DFT results

We ran r²SCAN on aluminium trifluoride (AlF3) in Pm-3m and found that its rate of change of the top mode's frequency with pressure is 11.5 cm-1/GPa, its Grueneisen coefficient of the highest-lying vibrational mode is 2.35, its minimum Grüneisen coefficient of vibrational modes with wavenumbers of at least 50 cm-1 is -0.1 and its bulk modulus (K) is 136 GPa. In the lab, AlF3 (R-3c) shows a bulk modulus of 53.06 GPa (powder, 295 K, diamond-anvil X-ray diffraction).
When Nd3WO6(BO3) in P63 is calculated with r²SCAN (remark: signs depend on the cell's orientation), the piezoelectric modulus e14 is -0.17 C m⁻², the piezoelectric modulus e15 is 0.49 C m⁻², the piezoelectric modulus e31 is 0.48 C m⁻² and the piezoelectric modulus e33 is 0.63 C m⁻².